Calculated properties

According to r2SCAN meta-GGA, MgBi2CrO6 (space group R3) has a magnetic moment of 0.2 μB/atom.

According to DFT (PBE), baddeleyite-type hafnium(IV) oxide (+3% strain applied along the [100] axis) has a lattice constant a of 5.323 Å, a lattice constant b of 5.164 Å, a lattice constant c of 5.332 Å, a density of 9.714 g/cm³, a mean distance to the nearest neighbour of 2.105 Å and a longest distance from O to its first shell of neighbours of 2.269 Å. Measurements on HfO2 (P21/c) find a = 5.116, b = 5.172, c = 5.295 Å (on the paper's own axes). Measurements on unstrained HfO2 (monoclinic, baddeleyite type, P21/c) find a density of 10.108 g/cm³ (298 K, X-ray density).

At the HSE06 hybrid DFT level, RbBF4 (rubidium fluoroborate) (space group Cmcm) shows a calculated smallest direct gap of 9.807 eV.

According to PET-OMAD-S (machine-learned potential), Ti3Sb (space group Pm-3n) (-2% uniaxial strain along [110]) has an energy relative to the unstrained cell of 1.773 meV/atom and a uniaxial stress, positive in tension of -1.724 GPa.

According to r2SCAN meta-GGA, ScCdInO4 (space group R3m) (at 5 GPa) has a calculated band gap of 1.8 eV.

According to r2SCAN meta-GGA, Al5BN6 (space group P3m1) has a lattice constant a of 3.032 Å, a lattice constant c of 14.62 Å, a density of 3.278 g/cm³ and a mean distance to the nearest neighbour of 1.801 Å.

At the r2SCAN meta-GGA level, brannerite-type zinc metavanadate (-1.6% (001) biaxial strain) shows a volume of 11 Å³/atom. Experimentally, unstrained ZnV2O6 (C2) has a volume of 11.07 Å³/atom (diffraction).

At the rev-vdW-DF2 level, beta-indium(II) selenide shows a formation energy of -0.5 eV/atom. Measurements on InSe (rhombohedral, R3m) find a formation enthalpy of -118 kJ/mol (298 K).

According to Stillinger-Weber (force field), ZnHgSe2 (space group P-4m2) has a shear modulus (Hill average) of 22.05 GPa, a Young's modulus (Hill average) of 58.72 GPa, an elastic constant C11 of 97.60 GPa, an elastic constant C12 of 35.96 GPa, an elastic constant C13 of 44.12 GPa and an elastic constant C33 of 79.34 GPa.

At the r2SCAN+D3(BJ) level, Zn3In2S6 (space group P3m1) shows a lattice constant a of 3.855 Å, a lattice constant c of 18.13 Å, a density of 4.398 g/cm³, a mean distance to the nearest neighbour of 2.366 Å, a shortest distance from In to its first shell of neighbours of 2.441 Å and a longest distance from In to its first shell of neighbours of 2.666 Å. Experiment gives Zn3In2S6 (P3m1) a = 3.87, c = 18.9 Å (X-ray diffraction). Experiment gives Zn3In2S6 (hexagonal) a density of 4.23 g/cm³.

At the PET-MAD-S 1.6 (machine-learned potential) level, AuCu3-type ThSn3 (space group Pm-3m) (remark: without LO-TO splitting) shows a highest zone-center phonon of 137 cm-1.

At the DFT-LDA level, SnGeSSe (space group Pm) shows an electron effective mass of 0.44 m_e.

According to LAK, InAlN2 (space group Cm) (remark: doubtful: it includes the strain energy of another functional's geometry) has a formation energy of -0.8 eV/atom.

At the DFT (PBE) level, Ge2TeS (space group P4/mmm) shows a volume of 24 Å³/atom.

At the PBE+D3(BJ) level, MgZnO2 (space group P3m1) shows a calculated smallest direct gap of 1.769 eV. Experimentally, MgZnO2 (alloy, P63mc) has a band gap of 4.5 eV (film).

According to PBE+D3(BJ), MgGeN2 (magnesium germanium nitride) (space group P3m1) (+2% (0001) biaxial strain) has a volume of 13 Å³/atom.

According to DFT (PBEsol), Hf2TiO6 (space group P-3m1) has a hole mass (harmonic mean over directions) of 0.695 m_e.

According to DFT (PBEsol), Ga3AlO6 (space group Cm) (-1% strain applied along the [010] axis) has a volume of 10 Å³/atom.

At the rev-vdW-DF2 level, cotunnite-type tin dichloride (+1.5% (100) biaxial strain) shows a lattice constant a of 7.614 Å, a lattice constant b of 4.449 Å, a lattice constant c of 9.325 Å, a density of 3.987 g/cm³, a mean distance to the nearest neighbour of 2.734 Å and a shortest distance from Sn to its first shell of neighbours of 2.696 Å. Measurements on SnCl2 (Pnma) find a = 7.793, b = 4.43, c = 9.207 Å (diffraction, on the paper's own axes). Measurements on unstrained SnCl2 (Pnma) find a density of 3.95 g/cm³ (given as specific gravity).

At the DFT (PBEsol) level, Co10Pd5Ni (space group Pm) (+2% strain applied along the [001] axis) shows a lattice constant a of 4.419 Å, a lattice constant b of 5.166 Å, a lattice constant c of 8.409 Å, a density of 10.21 g/cm³, a mean distance to the nearest neighbour of 2.456 Å and a shortest distance from Pd to its first shell of neighbours of 2.519 Å.

At the rSCAN level, Al4PAs3 (space group Cm) (fixed Ga4PAs3 cell) shows a calculated band gap of 1.7 eV.

According to DFT (PBE), Hf2GeSn (space group P3m1) (fixed Pb2GeSn cell) has a mean distance to the nearest neighbour of 2.856 Å and a mean distance from the Hf site to its first shell of neighbours of 3.084 Å.

According to DFT (PBE), HfZr2O6 (space group C2) has a density of 3.323 g/cm³, a mean distance to the nearest neighbour of 1.959 Å, a lattice constant a of 10.74 Å, a lattice constant b of 6.228 Å, a lattice constant c of 6.825 Å and a β of the conventional cell of 90.12 °.

At the r2SCAN meta-GGA level, Mg5ZnO6 (space group P31m) (biaxially strained by +3% in the (10-10) plane, cell otherwise fixed) shows an energy relative to the unstrained cell of 17.30 meV/atom and a mean in-plane stress, positive in tension of 7.737 GPa.